## CoNiSi₄ (No. 123), neutral Co-site vacancy (VCo), vs. pure elements, 24 atoms/cell
PET-OMat-S (machine-learned potential) results
formation energy: 2.96 eV

## Sc₅InN₆(100) (No. 12), slab thickness = 9.6 Å
HSE03 results
calculated smallest direct gap: 1.525 eV

## Ga4TeSe3 (P3m1), neutral Ga vacancy (site 1 of 4), 32-atom cell
PBE+D3(BJ) results
mean outward shift of the defect site's first shell of neighbours: -0.506 Å
largest shift of a host atom: 1.246 Å

## AlCu (No. 123)
r²SCAN results
density of states within about 0.2 eV of the Fermi level: 0.307 states/eV per atom
mean Fermi velocity: 9.491 10⁵ m/s

## SbAs (R3m)
MACE-MPA-0 (machine-learned potential) results
volume: 27.3 Å³/atom
experiment: SbAs (R-3m): volume = 25.35 Å³/atom (diffraction)

## SnGeS₂Se₂ (No. 12)
rev-vdW-DF2 results
calculated gap between filled and empty levels: 0.117 eV

## LiFeSSe (P3m1), (11-20) surface, 7.0 Å film
LDA results
remark: doubtful
density of states within about 0.2 eV of the Fermi level: 0.774 states/eV per atom

## MoSiC2 (P63mc), Sb substituting for Si, 1 in 8
PBE results
substitution energy: 2.89 eV

## Al₃Ag (No. 221)
RPBE results
density of states within about 0.2 eV of the Fermi level: 0.345 states/eV per atom
mean Fermi velocity: 13.07 10⁵ m/s

## naumannite (Ag₂Se), (100) face, slab thickness = 4.5 Å
TPSS results
electron affinity: 4.06 eV

## Hg₅S₃Te₂ (No. 8), neutral S-site vacancy (VS) (site 2 of 3), vs. pure elements, 30 atoms/cell
r²SCAN results
formation energy: 1.09 eV

## In₄TeSeS₂ (No. 160), As on the Te site (AsTe), 1-in-4 replacement
PBE+D3(BJ) results
remark: doubtful: the moment doesn't fit the electron count, so bands are partly filled on this k-mesh
net spin moment of the cell: 0.517 μB
largest spin moment on one atom: 0.097 μB

## Re₂WMoO₁₂ (No. 99)
MACE-MPA-0 (machine-learned potential) results
elastic constant C44: 58.79 GPa
highest zone-centre vibration of the computed cell: 996.3 cm⁻¹

## Co₂GeSi (No. 4)
PBEsol results
formation energy: -0.50 eV/atom

## epsilon-InSe (No. 187), 2D form, 3-layer stack
HSE06 results
electron affinity: 4.39 eV
experiment: InSe (layered, R3m): electron affinity = 4.45 eV (few layers)

## MnP-type NiSi (Pnma), (100) surface, 5.1 Å film
PBEsol results
mean distance to the nearest neighbour: 2.256 Å
distance between the film's outermost nuclei: 4.096 Å
shortest distance between two atoms: 2.242 Å

## Fe₂Co₂PtNi (No. 38)
PBEsol results
net magnetic moment: 1.58 μB/atom

## SrCa₂AsBr₃ (No. 123)
LAK results
formation energy: -2.10 eV/atom

## CsLiBr2 (P4/nmm), neutral Br vacancy (6-fold site), 32-atom cell, from the pure elements
r²SCAN results
remark: doubtful: it includes the strain energy of another functional's geometry
formation energy: 4.54 eV

## WMoS₂Se₂ (No. 156), Br on the S site (BrS) (next to 3 Mo), 1-in-8 replacement
PBEsol results
remark: doubtful
net spin moment of the cell: 0.048 μB
largest spin moment on one atom: 0.015 μB

## Ge2STe (Cm), (010) surface, 10.1 Å film
SevenNet-l3i5 (machine-learned potential) results
surface energy: 0.27 J/m2

## Cs₂BrI (No. 123)
MACE-MPA-0 (machine-learned potential) results
formation energy: -1.76 eV/atom

## karrooite (MgTi2O5) (Cmcm), (001) surface, 15.2 Å film
r²SCAN results
remark: doubtful: it includes the strain energy of another functional's geometry
surface energy: 1.41 J/m2

## GaAlSb₂(010) (No. 8), slab thickness = 6.6 Å
LDA results
electron affinity: 4.74 eV